DFT results

Within WC, the CdSe$_4$Sn$_3$(10$\bar{1}$0) surface (#166) (slab thickness = 6.0 Å) (remark: doubtful: the gap is so narrow that the bands may be crossed or inverted) is found to have a calculated minimum direct band gap of 0.420 eV.

The (010) surface of BiSeI (Pnma) (6.3 Å film) was studied in HSE06@PBE, where its calculated minimum direct band gap equals 2.191 eV. In experiments on BiSeI (Pnma), the smallest direct gap is 1.39 eV (film, room-temperature photoluminescence peak).

Within HSE06, Sn2InSbSe5 (Cmc21) is found to have a calculated minimum direct band gap of 1.414 eV.

Within HSE06@PBE, rutile hafnia (#136) is found to have a calculated minimum direct band gap of 5.823 eV. Measurements on HfO2 (monoclinic, P21/c) find a smallest direct gap of 5.61 eV (powder, 300 K, diffuse reflectance).

the AuCl$_6$Cs$_2$Cu(100) surface (#139) (slab thickness = 3.6 Å) was studied in r²SCAN, where its calculated minimum direct band gap equals 0.410 eV.

the CdS$_2$Zn(110) surface (#26) (slab thickness = 10.2 Å) was studied in HISS, where its calculated minimum direct band gap equals 3.279 eV.

Within GW (G0W0 from r²SCAN), strontium iodide (SrI$_2$) (#166) is found to have a calculated minimum direct band gap of 5.968 eV.

the AgCl$_3$Na$_2$(100) surface (#71) (slab thickness = 7.9 Å) was studied in HSE06, where its calculated minimum direct band gap equals 3.928 eV.